Computed values

Crystal	Space group	Case	Method	Result	experiment
Rb7Ag3W2O8	No. 8	-	r2SCAN+rVV10	V/N 29 Å³ per atom	-
Ba3Ag2	No. 139	-	DFT (r2SCAN)	net magnetization 0.0 μB per atom	-
TlYSe2	No. 166	-	hybrid DFT (HSE06)	calculated minimum direct band gap 2.58 eV; calculated band-gap energy (incl. SOC) 1.62 eV	-
lithium indium telluride (LiInTe2)	No. 23	-	hybrid DFT (HSE06)	calculated VBM–CBM gap 0.8 eV	LiInTe2 (chalcopyrite, I-42d): band gap = 1.46 eV
Rb2SrP2O7	C2/c	-	hybrid DFT (HSE06)	calculated VBM–CBM gap 6.6 eV	-
LaRh2Ge2	No. 139	-	DFT (PBEsol)	V/N 18 Å³ per atom	-
LiTaN2	No. 141	-	r2SCAN+rVV10	lowest optical phonon frequency 53 cm-1; frequency of the highest optical mode at the Γ point (LO–TO splitting included) 806 cm-1	-
Pd5HgIn4	No. 166	wavelength: 800, thickness: 10	PBEsol, for the best-conducting or the mean polarisation	lowest plasmon energy (best-conducting or mean polarization) 11.02 eV	-
KNaSn2Br6	No. 146	-	DFT (r2SCAN)	V/N 36 Å³ per atom	-
CaZn2Al2	No. 139	-	DFT (PBEsol)	ρ(300 K) for 8 nm × 8 nm wire 20.0 micro-ohm cm	-
LiCa4Rh3H12	No. 229	-	DFT (r2SCAN)	V/N 10 Å³ per atom	-
GaTeCl	No. 58	-	hybrid DFT (HSE06)	calculated VBM–CBM gap 2.9 eV	-
Zr2CoIrBi2	No. 115	-	r2SCAN+rVV10	conduction-band density of states effective mass 1.52 mₑ; effective electron mass m_n* in the direction of lowest mass 0.95 mₑ; m*_e along the heaviest axis 1.79 mₑ; energy of the next band above the CBM at the same k-point, relative to the CBM 0.78 eV; density of states effective mass of holes m_dh 1.71 mₑ; minimum eigenvalue of the hole effective-mass tensor 0.68 mₑ	-
Hf4Nb3Pt	No. 229	-	DFT (r2SCAN)	density 12.86 g/cm3; crystal binding energy relative to isolated atoms 6.50 eV atom⁻¹; DOS at the Fermi level 1.43 per eV per atom	-
cesium tin triiodide (CsSnI3)	No. 127	-	r2SCAN+rVV10	V/N 46 Å³ per atom	CsSnI3 (Pnma): volume = 43.59 Å³/atom (300 K, diffraction)
post-perovskite calcium titanium oxide	-	-	hybrid DFT (HSE06)	ion-clamped dielectric constant 4.75; lowest optical phonon frequency ω_opt(Γ) -183 cm-1; frequency of the highest optical mode at the Γ point (LO–TO splitting included) 789 cm-1	CaTiO3 (Pnma): electronic permittivity = 6 (from n squared)
Na2AlBS4	No. 13	-	hybrid DFT (HSE06)	calculated minimum direct band gap 3.94 eV	-
YRuSi	P4/nmm	-	DFT (r2SCAN)	r.m.s. velocity on the Fermi surface 3.86 10⁵ m/s; middle plasma frequency divided by the lowest 1.0	-
PtZrSe4	No. 164	temperature: 300	r2SCAN+rVV10	largest principal value of the lattice thermal conductivity tensor at 300 K from r²SCAN with van der Waals interactions 28.1 W/(m K); κ_lat along the lowest-conductivity axis (T = 300 K, BTE, r²SCAN) 1.25 W/(m K); κ_lat anisotropy (most conductive over least conductive direction) at T = 300 K in r2SCAN with a dispersion correction 22.5; mean κ_lat at 300 K with no phonon–isotope scattering (r2SCAN phonon BTE) 20.02 W/(m K); average frequency-normalised phonon broadening at 300 K from r2SCAN including dispersion interactions 0.9 %; coherence fraction κ_C/(κ_P + κ_C) at 300 K from r2SCAN BTE calculations 0.0 %	-
Na3BAs2	No. 167	-	r2SCAN+rVV10	V/N 24 Å³ per atom	-
SiNI	Pca21	-	r2SCAN+rVV10	density 4.44 g/cm3; energy relative to the most stable decomposition products 86 meV atom⁻¹; crystal binding energy relative to isolated atoms 4.55 eV atom⁻¹	-
Mo2CuBe3	No. 166	-	isotropic Eliashberg theory in PBEsol	superconducting transition temperature from isotropic Eliashberg theory 0.7 K	-
Cs2PaTaO6	Fm-3m	-	DFT (r2SCAN)	E_f -3.0 eV atom⁻¹	-
Na3AgO2	No. 72	-	hybrid DFT (HSE06)	calculated minimum direct band gap 2.48 eV	-
tin diiodide (SnI2)	No. 164	-	r2SCAN+rVV10	E_f -0.5 eV atom⁻¹	SnI2 (C2/m): formation enthalpy = -0.497 eV per atom (at 298 K, from heats of solution)
Rb2NaBiF6	No. 14	-	DFT (r2SCAN)	density 4.75 g/cm3; energy relative to the most stable decomposition products 11 meV atom⁻¹; crystal binding energy relative to isolated atoms 3.85 eV atom⁻¹	-
Li2CaMgCl6	No. 15	temperature: 300	Boltzmann equation in r2SCAN	r2SCAN direction-averaged lattice thermal conductivity κ_L at 300 K 1.14 W/(m K)	-
Sc2TcRh	Fm-3m	-	DFT (r2SCAN)	V/N 17 Å³ per atom	-
ZnMoO4	P2/c	-	DFT (LDA)	ion-clamped dielectric constant 6.28; lowest optical phonon frequency ω_opt(Γ) 104 cm-1; frequency of the highest optical mode at the Γ point (LO–TO splitting included) 889 cm-1; total width of the hyperbolic bands 580 cm-1	-
BaZn2Si2	I4/mmm	-	DFT (r2SCAN)	electron-phonon resistivity at 300 K 23 micro-ohm cm	-
RhWO4	No. 65	-	r2SCAN+U	density 8.86 g/cm3; energy relative to the most stable decomposition products 61 meV atom⁻¹	-
AgCdAl8	No. 156	-	DFT (PBEsol)	density 4.33 g/cm3; DOS at the Fermi level 0.38 per eV per atom	-